According to DFT-LDA, rock-salt LaS (Fm-3m) has a density of states within about 0.2 eV of the Fermi level of 0.532 states/eV per atom, a mean Fermi velocity of 7.388 10⁵ m/s, a shear modulus (Hill average) of 44.69 GPa, a Young's modulus (Hill average) of 116.1 GPa, an elastic constant C11 of 237.6 GPa and an elastic constant C12 of 25.58 GPa.
According to GGA-PBEsol, Pt2Si (P-62m) (-3% biaxial strain in the (0001) plane) has a density of states within about 0.2 eV of the Fermi level of 0.221 states/eV per atom, an energy relative to the unstrained cell of 18.28 meV/atom and a mean in-plane stress, positive in tension of -7.182 GPa.
According to optB88-vdW, SrRuN2 (P4/nmm) (on the lattice of SrSnN2) has a density of states within about 0.2 eV of the Fermi level of 0.720 states/eV per atom.
According to GGA-PBE, NbTa<sub>2</sub>N<sub>3</sub> (P-6m2) (+1.6% [1-100] uniaxial strain, lateral dimensions fixed) has a density of states within about 0.2 eV of the Fermi level of 0.054 states/eV per atom, an energy relative to the unstrained cell of 5.174 meV/atom and a uniaxial stress, positive in tension of 9.370 GPa.
At the revPBE level, RuCoAl2 (I4/mmm) (+1% uniaxial strain along [100]) (remark: doubtful) shows a density of states within about 0.2 eV of the Fermi level of 0.505 states/eV per atom.
At the GGA-PBEsol level, HfSe (P-6m2) shows a density of states within about 0.2 eV of the Fermi level of 0.096 states/eV per atom.
According to PW91, SrCaCu2O4 (P4/mmm) has a density of states within about 0.2 eV of the Fermi level of 0.178 states/eV per atom.
At the GGA-PBEsol level, Cd<sub>3</sub>Cu (Pm-3m) shows a density of states within about 0.2 eV of the Fermi level of 0.300 states/eV per atom, a mean Fermi velocity of 12.13 10⁵ m/s, a shear modulus (Hill average) of 18.39 GPa, a Young's modulus (Hill average) of 51.33 GPa, an elastic constant C11 of 103.3 GPa and an elastic constant C12 of 71.34 GPa.
At the GGA-PBE level, Ti<sub>2</sub>NbHfSi<sub>4</sub> (Pmmm) shows a density of states within about 0.2 eV of the Fermi level of 0.581 states/eV per atom.
At the GGA-PBE level, Ni<sub>3</sub>Co<sub>3</sub>Fe<sub>2</sub> (P-4m2) (+4.5% shear deformation between [110] and [001]) shows a density of states within about 0.2 eV of the Fermi level of 0.735 states/eV per atom, a spin polarisation near the Fermi level of -53.85 % and a largest spin moment on one atom of 2.715 μB.
At the DFT-LDA level, a 2D slab of NbTa<sub>3</sub>S<sub>8</sub> (strained +3% along both in-plane axes) shows a density of states within about 0.2 eV of the Fermi level of 0.713 states/eV per atom, an energy relative to the unstrained cell of 25.47 meV/atom and a mean in-plane stress, positive in tension of 4.400 N/m.
According to RPBE, Nb<sub>3</sub>Ta<sub>2</sub>C<sub>2</sub>N<sub>3</sub> (Amm2) has a density of states within about 0.2 eV of the Fermi level of 0.500 states/eV per atom.
At the r²SCAN level, Nb<sub>2</sub>WC<sub>3</sub> (P-3m1) (+2% biaxial (0001) strain at constant perpendicular cell length) shows a density of states within about 0.2 eV of the Fermi level of 0.412 states/eV per atom.
At the vdW-DF2 level, Pt<sub>6</sub>MoNb (P-6m2) shows a density of states within about 0.2 eV of the Fermi level of 0.592 states/eV per atom.
At the GGA-PBEsol level, Ti2MnSn (Fm-3m) (remark: doubtful) shows a density of states within about 0.2 eV of the Fermi level of 1.338 states/eV per atom and a mean Fermi velocity of 1.614 10⁵ m/s.
According to DFT-LDA, NbTiZrN<sub>3</sub> (I4mm) (-1% biaxial strain parallel to (001)) has a density of states within about 0.2 eV of the Fermi level of 0.421 states/eV per atom.
According to GGA-PBEsol, V<sub>2</sub>CrTa<sub>2</sub>N<sub>5</sub> (P3m1) (uniaxial [0001] strain of +1%) has a density of states within about 0.2 eV of the Fermi level of 0.253 states/eV per atom, an energy relative to the unstrained cell of 2.310 meV/atom and a uniaxial stress, positive in tension of 8.113 GPa.
According to DFT-LDA, WRuCN (Pmm2) (in the unit cell of TaWCN) has a density of states within about 0.2 eV of the Fermi level of 0.883 states/eV per atom and a mean Fermi velocity of 2.776 10⁵ m/s.
According to r²SCAN, Sn<sub>2</sub>Cu<sub>3</sub>Co<sub>3</sub> (R-3m) has a density of states within about 0.2 eV of the Fermi level of 0.490 states/eV per atom, a spin polarisation near the Fermi level of -41.55 % and a largest spin moment on one atom of 1.822 μB.
At the revPBE+SOC level, Sn<sub>2</sub>CuAu (P-3m1) shows a density of states within about 0.2 eV of the Fermi level of 0.316 states/eV per atom and a mean Fermi velocity of 10.95 10⁵ m/s.
At the vdW-DF2 level, Mn<sub>2</sub>CaGe<sub>2</sub> (I4/mmm) shows a density of states within about 0.2 eV of the Fermi level of 0.530 states/eV per atom, a spin polarisation near the Fermi level of -32.45 % and a largest spin moment on one atom of 2.423 μB. As measured, Mn2CaGe2 (I4/mmm) has an ordered moment of 2.7 μB (for Mn, 2 K, neutron diffraction).
At the GGA-PBEsol level, Co<sub>3</sub>Ru<sub>2</sub>W (P3m1) shows a density of states within about 0.2 eV of the Fermi level of 1.155 states/eV per atom, a spin polarisation near the Fermi level of -2.70 % and a largest spin moment on one atom of 1.229 μB.
According to PBE+SOC, AlMoN2 (P-3m1) (at 3 GPa) has a density of states within about 0.2 eV of the Fermi level of 0.276 states/eV per atom and a mean Fermi velocity of 6.554 10⁵ m/s.
According to AM05, NiAs-type CoSb (P63/mmc) has a density of states within about 0.2 eV of the Fermi level of 0.678 states/eV per atom and a mean Fermi velocity of 4.882 10⁵ m/s.
At the GGA-PBE level, Zn<sub>4</sub>CuO<sub>5</sub> (R3m) shows a density of states within about 0.2 eV of the Fermi level of 0.330 states/eV per atom, a spin polarisation near the Fermi level of -38.48 % and a largest spin moment on one atom of 0.299 μB.
At the GGA-PBEsol level, RuNbLaKO<sub>6</sub> (F-43m) (uniaxial [111] strain of +1.5%) (remark: doubtful) shows a density of states within about 0.2 eV of the Fermi level of 0.360 states/eV per atom, a spin polarisation near the Fermi level of -45.38 % and a largest spin moment on one atom of 0.627 μB.
At the GGA-PBEsol level, Cu2SnGeO4 (P-3m1) shows a density of states within about 0.2 eV of the Fermi level of 0.339 states/eV per atom.
At the GGA-PBEsol level, FeCoPt (P3m1) (remark: doubtful) shows a density of states within about 0.2 eV of the Fermi level of 1.187 states/eV per atom, a spin polarisation near the Fermi level of -65.03 % and a largest spin moment on one atom of 2.694 μB.
At the GGA-PBE level, ScGdTe<sub>2</sub> (R-3m) (uniaxial [1-100] strain of +0.8%) (remark: doubtful) shows a density of states within about 0.2 eV of the Fermi level of 1.010 states/eV per atom and a spin polarisation near the Fermi level of -44.37 %.
At the r²SCAN level, H₆K₂PbSn (P4/mmm, no. 123) shows a density of states within about 0.2 eV of the Fermi level of 0.088 states/eV per atom.
According to GGA-PBEsol, Cu<sub>4</sub>AuPd<sub>3</sub> (Pmm2) (-3% [001] uniaxial strain, lateral dimensions fixed) (remark: doubtful: the k-mesh, or the interpolation on it, may be too coarse) has a density of states within about 0.2 eV of the Fermi level of 0.409 states/eV per atom.
According to r²SCAN, Heusler SnAg<sub>2</sub>Li has a density of states within about 0.2 eV of the Fermi level of 0.228 states/eV per atom, a mean Fermi velocity of 12.29 10⁵ m/s, a shear modulus (Hill average) of 19.77 GPa, a Young's modulus (Hill average) of 54.14 GPa, an elastic constant C11 of 75.76 GPa and an elastic constant C12 of 65.69 GPa.